According to DFT (r2SCAN), Rb4Hg3Zn3Ge2Se12 (C2/c) (temperature: 300) has a phonon thermal conductivity κ$_{ph}$ in the direction where it is highest, from the Boltzmann equation with r2SCAN at 300 K of 0.36 W m-1 K-1, a direction-averaged phonon thermal conductivity of the isotopically pure crystal at 300 K from the Boltzmann transport equation with r2SCAN of 0.31 W m-1 K-1, a fractional four-phonon contribution to the inverse lifetime of heat-carrying phonons at 300 K from Boltzmann transport theory at the r2SCAN level of 26.3 %, a Λ at κ$_{cum}$/κ$_{L}$ = 0.5 (r2SCAN phonon BTE, 300 K) of 13.1 nm, a lattice thermal conductivity along the a axis at 300 K from the Boltzmann transport equation with r2SCAN of 0.36 W m-1 K-1 and a κ$_{L}$ along b at 300 K (r2SCAN, phonon BTE) of 0.31 W m-1 K-1. At the DFT (r2SCAN) level, Al$_{2}$MgSc (P4/mmm) shows a G-modulus of 66 GPa and a Young's modulus E of 153 GPa. At the r2SCAN+rVV10 level, Hf$_{4}$Pt$_{5}$S$_{20}$Sn (C2/m) shows a net magnetic moment μ of 0.0 Bohr magnetons per atom. According to hybrid DFT (HSE06), Cr$_{7}$Rb$_{6}$Te$_{10}$ (Amm2) has a computed band gap E$_{g}$ of 1.6 eV. In the lab, IrTe2 (P-3m1) shows a density of 10.3 g/cm³ (X-ray density). According to rev-vdW-DF2, trigonal iridium ditelluride has a theoretical density of 10.08 g/cm³, an energy relative to competing phases of 25 meV per atom and a N(E$_{F}$) of 0.61 per eV per atom. According to DFT (r2SCAN), Fe$_{3}$Ni (P4/mmm) has an abs(P(E$_{F}$)) of 51 % and a lowest energy among non-FM spin configurations, referenced to FM of 150 meV per magnetic atom. At the DFT (r2SCAN) level, AuGdO$_{3}$ (Pbcm) shows a max. atomic moment of 6.87 Bohr magnetons, a μ_0M_s of 0.00 T and a lowest energy among non-FM spin configurations, referenced to FM of -1 meV per magnetic atom. At the HSE06+D3 level, (Te2S2)(SO3F)2 (P-1) shows a formation energy of -1.0 eV per atom. At the r2SCAN+rVV10 level, InPSi$_{2}$ (Pmm2) shows a bulk modulus of 81 GPa. According to DFT (r2SCAN), Si$_{2}$TiV$_{5}$ (P$\bar{4}$m2) has a formation energy of -0.5 eV per atom. At the DFT (r2SCAN) level, MgPdCu2AuBi (Cm) shows a theoretical density of 10.81 g/cm³, an energy relative to competing phases of 140 meV per atom, a cohesive energy (E$_{coh}$) of 3.37 eV per atom and a N(E$_{F}$) of 0.164 per eV per atom. According to r2SCAN+rVV10, As$_{2}$Mg$_{2}$Zn (Ibca) (spin-unpolarized) has a computed minimum direct energy gap of 1.42 eV. At the hybrid DFT (HSE06) level, In$_{5}$LiS$_{8}$ (F$\bar{4}$3m) shows a computed minimum direct energy gap of 1.68 eV, a theoretical density of 4.42 g/cm³ and an energy relative to competing phases of -3 meV per atom. According to DFT (r2SCAN), Hf$_{3}$O$_{8}$Pb (P$\bar{4}$m2) has an electron effective mass of 0.65 m_0. At the r2SCAN+rVV10 level, the (0001) surface plane of KGaAl₂SnP₄ (P3m1) (remark: may be polar) shows an E$_{surf}$ of 0.5 J/m^2. According to DFT (r2SCAN), the (010) surface plane of TbNbO$_{4}$ (terbium niobate) (C2/c) has an E$_{surf}$ of 0.8 J/m^2. At the DFT (r2SCAN) level, As$_{4}$Mo$_{5}$Se (P$\bar{6}$m2) shows a formation energy of -0.2 eV per atom. At the hybrid DFT (HSE06) level, Cs2Te3 (Immm) shows a cell volume per atom of 44 Å^3/atom. According to rev-vdW-DF2, NaOCN (R3m) has a net magnetic moment μ of 0.0 Bohr magnetons per atom. At the DFT (r2SCAN) level, LaOSi (P$\bar{3}$m1) shows a net magnetic moment μ of 0.0 Bohr magnetons per atom. Measurements on ScBO3 (R-3c) find a thermal conductivity of 23 W/(m K) (along c, 300 K, absolute steady-state longitudinal heat flow). According to hybrid DFT (HSE06), calcite-type ScBO3 (R-3c) (temperature: 300, grain: 20) has a κ$_{L}$,c (300 K, BTE, HSE06) of 17.70 W m-1 K-1. At the r2SCAN+rVV10 level, AlBaGe (P$\bar{6}$m2) shows a cell volume per atom of 28 Å^3/atom. According to DFT (r2SCAN), AsPt$_{5}$Zn (P4/mmm) has a net magnetic moment μ of 0.0 Bohr magnetons per atom. According to r2SCAN+rVV10, OSc$_{5}$Sn$_{3}$ (P6$_{3}$/mcm) has a G-modulus of 64 GPa and a Young's modulus E of 156 GPa.